Simulation summary

Mo<sub>2</sub>W<sub>3</sub>C<sub>5</sub> (space group P-6m2, no. 187); r2SCAN; resistivity from phonons at 300 K (in the basal plane) 10.21 μΩ cm; resistivity from phonons at 300 K (along c) 13.51 μΩ cm; electron-phonon coupling constant λ 0.169; electrons' mean free path at 300 K 22.72 nm
CuInS2 (space group I-42d), on the lattice of CuInSe2; HSE06; computed band gap 0.88 eV [measured: unstrained CuInS2 (I-42d): band gap 1.5 eV (optical absorption and thermoreflectance)]
PbSnSi (space group P3m1, no. 156); r2SCAN (remark: without LO-TO splitting); highest zone-center phonon 423 cm-1
YHBr2 (space group P63/mmc), +2.4% biaxial strain in the (0001) plane; HSE06+D3; computed band gap 4.59 eV
MoGe (space group Cmcm, no. 63); r2SCAN; resistivity at 300 K 28.1 μΩ cm
Zn<sub>5</sub>CdO<sub>6</sub> (space group Pmm2, no. 25); PBEsol; lowest optical phonon at the zone centre (negative if imaginary) 51.19 cm⁻¹; mean lattice thermal conductivity at 300 K 15.56 W/(m K); mean lattice thermal conductivity at 300 K with a single isotope of each element 16.55 W/(m K)
Ag2Au (space group I4/mmm), +1% biaxial strain in the (001) plane; EAM (force field); volume 16.9 Å³/atom
PbSi7C8 (space group R3m); mTASK; hole mass (harmonic mean over directions) 0.574 m_e
In3Ga2Al2N7 (space group I-4m2); LDA; volume 12.5 Å³/atom
AgBaBSe<sub>3</sub> (space group C2/m, no. 12), at a pressure of 6 GPa; MACE-MPA-0 (machine-learned potential) (remark: without LO-TO splitting); highest zone-center phonon 711 cm-1
GaZnSr (space group P6<sub>3</sub>/mmc, no. 194); HSE06 (remark: doubtful: it relaxed to a cell whose proportions differ from the given one's by over 8%); lowest optical phonon at the zone centre (negative if imaginary) 44.79 cm⁻¹
Bi<sub>5</sub>Ti<sub>2</sub>Se<sub>12</sub> (space group C2/m, no. 12); HSE06; volume 27.4 Å³/atom
Tl<sub>3</sub>OI (space group Pm-3m, no. 221); r2SCAN; density 8.308 g/cm³; mean distance to the nearest neighbour 2.884 Å; lattice constant a 5.326 Å; mean distance from the Tl site to its 2 nearest neighbours 2.663 Å
IrSrO<sub>6</sub>I (space group P312, no. 149); PBEsol+U; hole mass (harmonic mean over directions) 1.898 m_e
HgSr<sub>3</sub>F<sub>8</sub> (space group Pm-3m, no. 221); HSE06+BSE; binding energy of the lowest direct exciton 2.001 eV; refractive index at 589 nm with excitons 1.599
GeBiTe<sub>2</sub>Se (space group C2, no. 5), +0.5% biaxial strain parallel to (001); PET-OMat-S+D3(BJ) (machine-learned potential); energy relative to the unstrained cell 0.347 meV/atom; mean in-plane stress, positive in tension 0.340 GPa
CoB (space group Cmcm), +3.38% shear strain between [010] and [100]; MACE-MPA-0 (machine-learned potential); lowest optical phonon at the zone centre (negative if imaginary) 191.8 cm⁻¹
TiSi<sub>2</sub>C<sub>3</sub> (space group I-4m2, no. 119); r2SCAN (remark: doubtful); electron effective mass 0.31 m_e
CrB<sub>4</sub> (space group Immm, no. 71); PET-OMAD-S (machine-learned potential); volume 7.3 Å³/atom [measured: volume 7.48 Å³/atom (293 K, diffraction)]
FrRuCl4F2 (space group P-1); PBEsol+SOC (remark: not the ground state); largest spin moment on one atom 1.885 μB; largest orbital moment on one atom, in size 0.007 μB
PbCaS<sub>2</sub> (space group C2/m, no. 12); r²SCANh; computed smallest direct gap 2.785 eV
Ag<sub>2</sub>ScLaF<sub>8</sub> (space group I4/mmm, no. 139); LDA (remark: doubtful: it includes the strain energy of another functional's geometry); formation energy -3.09 eV/atom
MgYPt2 (space group Fm-3m); HISS; density of states within about 0.2 eV of the Fermi level 0.409 states/eV per atom; mean Fermi velocity 9.540 10⁵ m/s
RbNaTeCl6 (space group P312), -3.6% uniaxial strain along [1-100]; r2SCAN; volume 33.3 Å³/atom